DFT results

compound  space group  system  functional  remark  result  measured
Fe4CoIn2  R-3m  uniaxial [0001] strain of -1.5%  DFT (PBEsol)  -  lattice parameter a 4.224 angstrom; c-axis length 18.03 angstrom; ρ 9.155 g/cm³; nearest-neighbor distance averaged over all atoms 2.432 angstrom; shortest Co–neighbor distance in the first coordination shell 2.451 angstrom; longest Co bond length in the first coordination shell 2.615 angstrom  -
C16H12N8O2  P-1  -  SOGGA  -  hole effective mass (harmonic mean over directions) 3.627 mₑ  -
BaTl2Se2O8  R-3m  shear strain of +1.8% between the [0001] and [11-20] directions  HSE06 hybrid DFT  -  nearest-neighbor distance averaged over all atoms 1.903 angstrom; shortest O–neighbor distance in the first coordination shell 1.639 angstrom; longest O bond length in the first coordination shell 1.643 angstrom  -
Sn3Pb5O8  Cm  -  r2SCAN meta-GGA  -  effective mass of electrons 0.49 mₑ  -
CoPdHf3Si4  Cm  -  PET-OMat-S (machine-learned potential)  -  mean atomic volume 15.8 Å³/atom  -
Ti3Cu4  I4/mmm  -  DFT (PBEsol)  -  magnetic moment per atom 0.05 μ_B/atom  -
Sn7S5SeTe  R3m  -  MACE-MPA-0 (machine-learned potential)  without LO-TO splitting  ω_max(Γ) 225 1/cm  -
RhCu3Al3  R3m  -  PET-OMat-S (machine-learned potential)  without LO-TO splitting  ω_max(Γ) 325 1/cm  -
rock-salt BaS  Fm-3m  -  DFT-LDA  -  calculated min. direct gap 1.953 eV  smallest direct gap = 3.94 eV (NaCl type, single crystal, 2 K, direct gap at X point)
ReF6  R-3  pressurized to 4 GPa  PBEsol+SOC  -  magnetic moment per atom 0.13 μ_B/atom  -
ordered Cs0.25Rb0.25K0.5CaP  I4mm  -  SevenNet-l3i5 (machine-learned potential)  -  G_H 8.73 GPa; isotropic Young's modulus in the Voigt–Reuss–Hill (VRH) scheme 23.01 GPa; C11 41.73 GPa; C12 8.36 GPa; C13 14.67 GPa; C33 30.82 GPa  -
BiS2  C2/m  uniaxial [001] strain of -1.6%  HSE06+D3(BJ)  -  calculated E_gap 1.66 eV  BiS2 (monoclinic high-pressure phase, C2/m): band gap = 1.1 eV (powder, UV-Vis-NIR spectroscopy)
Ta2GaCl6  C2/m  -  r2SCAN+rVV10  -  mean atomic volume 23.1 Å³/atom  -
MgMoN2  P63/mmc  +3% biaxial strain in the (0001) plane, other dimensions held  DFT (PBEsol)  without LO-TO splitting  ω_max(Γ) 735 1/cm  -
YScGaN3  Imm2  pressurized to 2.5 GPa  DFT (PBEsol)  -  effective mass of electrons 0.34 mₑ  -
Ni2CuSn  Fm-3m  +3% uniaxial strain along [110], other dimensions held  HSE03  -  density of states within about 0.2 eV of the Fermi energy 0.405 states/eV per atom; Fermi velocity averaged over the Fermi surface 8.354 10⁵ m/s; strain energy 8.721 meV per atom; tension-positive uniaxial stress 6.870 GPa  -